Computed values

Within HSE03, ZrTiZn4 (Pmmm) is found to have a density of states N(E) averaged over approximately E$_F$ ± 0.2 eV of 0.603 states/eV per atom.
Within rVV10, HfSnSe4 (C2/m) (remark: without LO-TO splitting) is found to have a highest optical phonon frequency at Γ of 211 cm⁻¹.
Within DFT (PBEsol), CaLaS$_2$ (P4/mmm) is found to have a V/N of 23.6 Å3/atom.
Within DFT (PBEsol), CaZnOS (P6$_3$mc) (uniaxial strain ∥ [11$\bar{2}$0]: +0.75%) is found to have a calculated direct band gap of 2.723 eV. In experiments on unstrained CaZnOS (P63mc), the band gap is 4.27 eV (powder, diffuse reflectance).
CoGe2 (P-62m) was studied in r²SCAN+rVV10, where its net spin moment equals 0.23 μB per atom.
Within HSEsol+SOC, ScZrP2 (R-3m) is found to have a calculated band gap of 0.00 eV.
rock-salt LiBr was studied in DFT (LDA), where its calculated band gap equals 5.14 eV. Measurements on it find a band gap of 7.9 eV.
Sn$_5$SSe$_2$Te$_2$ (R$\bar{3}$m) was studied in PET-OMat-S (machine-learned potential), where its B$_0$ equals 45 GPa.
Within DFT (r2SCAN), Ta$_2$WCo (Fm$\bar{3}$m) is found to have a V/N of 15.8 Å3/atom.
Within DFT (r2SCAN), Be3PbTeSSe2 (No. 8) is found to have an electron effective mass of 0.46 m_0.
Sn3Si11 (I-4m2) was studied in DFT (r2SCAN) (remark: doubtful: the gap is so narrow that the bands may be crossed or inverted), where its calculated direct band gap equals 0.151 eV.
HfNb3S6Te2 (P3m1) was studied in HSE06+D3(BJ), where its formation energy equals -1.15 eV per atom.
Within DFT (r2SCAN), TiZr$_2$Ru (I4/mmm) is found to have a formation energy of -0.33 eV per atom.
CaCd$_3$O$_4$ (Pm$\bar{3}$m) was studied in DFT (LDA), where its density of states N(E) averaged over approximately E$_F$ ± 0.4 eV equals 0.182 states/eV per atom.
Within SevenNet-0 (machine-learned potential), LiAgPbF$_6$ (P312) is found to have a formation energy of -1.91 eV per atom.
Within HISS, AuAlSSe (Pm) is found to have a calculated band gap of 0.84 eV.
TiIrRhIn (I$\bar{4}$m2) ((001) in-plane biaxial strain of -1%) was studied in DFT (r2SCAN), where its density of states N(E) averaged over approximately E$_F$ ± 0.2 eV equals 0.289 states/eV per atom, its average band velocity magnitude at E$_F$ equals 6.718 10⁵ m/s, its strain energy equals 2.888 meV per atom and its average in-plane stress (tensile positive) equals -2.812 GPa.
InGa$_5$As$_6$ (P3m1) (constrained to the InGa$_5$P$_6$ lattice) was studied in hybrid DFT (HSE06), where its calculated band gap equals 1.25 eV.
Mg$_2$Pb$_3$S$_5$ (R$\bar{3}$m) (uniaxial strain ∥ [1$\bar{1}$00]: -2%) was studied in DFT (r2SCAN), where its strain energy equals 2.065 meV per atom and its uniaxial normal stress (compression negative) equals -1.445 GPa.
YZrAs (P4/nmm) was studied in DFT (PBEsol), where its elastic stiffness coefficient c$_{33}$ equals 194.8 GPa, its elastic stiffness coefficient c$_{44}$ equals 61.20 GPa, its polarization-averaged intraband plasma energy equals 3.514 eV, its ħω_p,ab equals 4.022 eV, its c-axis Drude plasma frequency equals 2.165 eV and its mean ρ$_0$ × λ over crystal directions equals 13.34 10⁻¹⁶ Ω m².
BaGeF$_6$ (R$\bar{3}$) was studied in hybrid DFT (HSE06), where its formation energy equals -3.21 eV per atom.
Within DFT (r2SCAN), BaHfP$_2$ (R$\bar{3}$m) is found to have a density of states N(E) averaged over approximately E$_F$ ± 0.2 eV of 0.127 states/eV per atom.
Within DFT (r2SCAN), Ca2PtAu (P4/mmm) is found to have an average band velocity magnitude at E$_F$ of 6.941 10⁵ m/s, a polarization-averaged intraband plasma energy of 5.770 eV, a ħω_p,ab of 5.824 eV, a c-axis Drude plasma frequency of 5.659 eV, a mean ρ$_0$ × λ over crystal directions of 13.14 10⁻¹⁶ Ω m² and an in-plane ρ$_0$ × λ (⊥ c) of 12.56 10⁻¹⁶ Ω m².
Within PET-OMat-S (machine-learned potential), B$_4$PAsSb$_2$ (Pmm2) is found to have an isotropic shear modulus μ (Hill approximation) of 95.69 GPa, a Young's modulus E in the Hill approximation of 225.1 GPa, a ν (Hill average) of 0.176, a Vickers hardness predicted by an empirical model of 14.45 GPa, a v$_L$ (polycrystal) of 6.801 km s⁻¹ and a transverse sound velocity v$_t$ of the polycrystalline aggregate of 4.264 km s⁻¹.